DFT results

PbZnSe2, 2D sheet, biaxially strained in plane by +3% | DFT-LDA | theoretical band gap 0.43 eV
hexagonal MoReSe4 [P-6m2] | r²SCAN+rVV10 | density of states within about 0.2 eV of the Fermi level 0.599 states/eV per atom
21R-SiC [R3m], biaxial ε∥ = +1.6%, (0001) plane | DFT (PBE) | mean electron mass 0.43 m_e; vs lab value: unstrained SiC (alpha, wurtzite, P63mc): electron mass 0.6 m_e (300 K)
cubic Li2CdGe [Fm-3m] | r2SCAN meta-GGA (remark: doubtful) | mean Fermi velocity 8.569 10⁵ m/s
HfTi2N3 [P21/m] | SevenNet-l3i5 (machine-learned potential) | bulk modulus 267 GPa
rhombohedral ordered Sn0.25Si0.75 [R3m], biaxial ε∥ = +3%, (0001) plane | SevenNet-0 (machine-learned potential) | volume 24.3 Å³/atom
Ta2Se8I [I422], -1.6% biaxial strain in the (001) plane | DFT (PBE) | strain normal to the (001) plane 0.175 %
orthorhombic Nb2MoSi6 [C222], biaxial ε∥ = -1.5%, (001) plane | MACE-MPA-0 (machine-learned potential) | energy relative to the unstrained cell 7.934 meV/atom | mean in-plane stress, positive in tension -6.182 GPa
orthorhombic BaPbSn2O6 [Amm2], biaxial ε∥ = +0.5%, (001) plane | DFT (PBEsol) (remark: doubtful) | hole mass (harmonic mean over directions) 1.406 m_e
monoclinic ordered PdGe0.5Si0.5 [P21/m] | r2SCAN meta-GGA (remark: doubtful: it includes the strain energy of another functional's geometry) | energy of formation -0.47 eV/atom
monoclinic BiSbSeTe2 [Cm], +3% (001) biaxial strain, out-of-plane dimension fixed | PBE+D3(BJ) | theoretical band gap 0.20 eV
In5PAs2Sb2 [R3m], at 0.5 GPa | DFT (PBE) | volume 31.2 Å³/atom
fcc Ti | GFN1-xTB (tight binding) | volume 18.3 Å³/atom; vs lab value: Ti (P63/mmc): volume 17.64 Å³/atom (diffraction)
monoclinic Co2AgPd [P2/m], -0.5% uniaxial strain parallel to [001] | DFT (PBEsol) | net moment 0.94 μB/atom
cubic double perovskite Sr2MnMoO6 [Fm-3m] | r2SCAN meta-GGA | density 5.629 g/cm³ | mean distance to the nearest neighbour 2.114 Å | lattice constant a 7.927 Å | mean distance from the Mn site to its 6 nearest neighbours 2.034 Å; vs lab value: density 5.516 g/cm³ ((NH4)3FeF6 type, X-ray density), a = 8.006 Å (rock-salt-ordered double perovskite)
orthorhombic La2Sc4InGaN8 [Cmmm] | HSE06 hybrid DFT | theoretical band gap 1.01 eV
cubic LuVO3 [Pm-3m] | DFT (PBEsol) (remark: doubtful) | largest spin moment on one atom 0.435 μB; vs lab value: LuVO3 (Pnma): ordered moment 1.2 μB (single crystal, for V, single-crystal neutron diffraction and spherical neutron polarimetry)
monoclinic ordered In0.5Al1.5O3 [Cm] | vdW-DF (remark: doubtful: it includes the strain energy of another functional's geometry) | energy of formation -2.80 eV/atom
rhombohedral ScAlO3 [R32] | r2SCAN meta-GGA | theoretical band gap 4.95 eV
trigonal RuWCrN3 [P3m1] | r²SCAN+rVV10 | density of states within about 0.2 eV of the Fermi level 0.552 states/eV per atom
SiSn [P-3m1] | DFT-LDA (remark: without LO-TO splitting) | top optical phonon 394 cm-1
monoclinic In5GaNAs5 [Cm], -0.75% uniaxial strain parallel to [001] | DFT (PBEsol) | lattice constant a 15.32 Å | lattice constant b 4.142 Å | lattice constant c 9.665 Å | density 5.795 g/cm³ | mean distance to the nearest neighbour 2.418 Å | shortest distance from N to its first shell of neighbours 1.980 Å
bct In | DFT (PBE) | resistivity times mean free path, ρλ (in the basal plane) 7.314 10⁻¹⁶ Ω m² | resistivity times mean free path, ρλ (along c) 7.872 10⁻¹⁶ Ω m²
CsSnI2Br perovskite [P4/mmm], +2% uniaxial strain parallel to [100] | PET-OMat-S (machine-learned potential) | energy relative to the unstrained cell 1.976 meV/atom | uniaxial stress, positive in tension 0.656 GPa